Compound & Space group & Method & Remark & Cell volume per atom [Å³ per atom] & experiment \\
\hline
V$_4$O$_7$ (tetravanadium heptoxide) & No. 2 & PBEsol & - & 10 & volume = 10.04 Å³/atom (diffraction) \\
olivine-type Mg$_2$GeSe$_4$ & - & PBE & - & 25 & - \\
rock-salt CaS & Fm-3m & PET-OMat (a learned potential that was trained on PBE), at its own relaxed structure and not DFT's & - & 23 & volume = 23.03 Å³/atom (diffraction) \\
B2 TiCo & - & vdW-DF3-opt2 & - & 13 & - \\
Mg$_2$Cu & No. 70 & B3LYP & - & 18 & volume = 18.22 Å³/atom (diffraction) \\
Ce$_3$Pd$_3$Bi$_4$ & No. 220 & LDA & - & 24 & - \\
chlorargyrite (silver chloride) & - & r2SCANh & - & 21 & volume = 21.33 Å³/atom (diffraction) \\
GaSb (gallium antimonide) & - & AM05 & - & 29 & - \\
cubic indium oxide & - & PBEsol & - & 13 & volume = 12.94 Å³/atom (diffraction) \\
NaBrO3 & P213 & LAK & - & 15 & volume = 15.09 Å³/atom (diffraction) \\
orthorhombic barium carbonate & No. 62 & B3LYP & - & 16 & volume = 15.23 Å³/atom (diffraction) \\
Ag$_2$Mo$_2$O$_7$ (silver dimolybdate) & No. 2 & B3LYP & it relaxed far from the starting structure & 15 & volume = 13.37 Å³/atom (diffraction) \\
HfRh & No. 221 & LDA & - & 16 & volume = 16.80 Å³/atom (diffraction) \\
Cs$_2$ZnGe$_3$Se$_8$ & No. 19 & r2SCAN & - & 32 & volume = 30.14 Å³/atom (293 K, diffraction) \\
LaRh & No. 63 & rev-vdW-DF2 & - & 23 & - \\
Rb$_4$Ge(P$_2$S$_6$)$_2$ & No. 15 & HSEsol & - & 28 & volume = 27.35 Å³/atom (293 K, diffraction) \\
SrMgF4 & P21 & PBEsol & - & 13 & volume = 13.20 Å³/atom (150 K, diffraction) \\
Co2Si & Pnma & PBE+D3 & - & 10 & volume = 10.89 Å³/atom (diffraction) \\
szomolnokite (FeSO$_4$·H$_2$O) & No. 15 & revTPSS & - & 10 & volume = 10.10 Å³/atom (113 K, diffraction) \\
LaCuOSe & P4/nmm & vdW-DF3-opt2 & - & 18 & volume = 18.19 Å³/atom (diffraction) \\
AlB2-type scandium diboride & - & revPBE & - & 10 & volume = 10.08 Å³/atom (diffraction) \\
LiZnP & F-43m & r2SCAN+D3 & - & 15 & volume = 16.08 Å³/atom (diffraction) \\
SrMn$_2$As$_2$ & No. 164 & r2SCAN+D4 & - & 23 & - \\
cubic perovskite thallium manganese chloride & - & vdW-DF2 & - & 27 & - \\
VCl$_3$ (vanadium(III) chloride) & No. 148 & PBE+U & - & 28 & volume = 22.62 Å³/atom (diffraction) \\
chalcopyrite AgInS2 & I-42d & MS2 & - & 25 & volume = 24.16 Å³/atom (diffraction) \\
B2 cesium iodide & - & BLYP & - & 56 & volume = 47.62 Å³/atom (diffraction) \\
CdCl$_2$ (cadmium chloride) & No. 166 & PBE & - & 30 & volume = 24.94 Å³/atom (diffraction) \\
spinel mercury chromium selenide & - & OFR2 & - & 22 & - \\
M-type hexaferrite PbFe$_{12}$O$_{19}$ & - & revPBE+D3 & D3 may have made this false & 11 & volume = 10.44 Å³/atom (diffraction) \\
niobium iron antimonide half-Heusler & - & AM05 & - & 17 & - \\
hexagonal rhenium diboride & No. 194 & RPBE & - & 9 & volume = 9.08 Å³/atom (diffraction) \\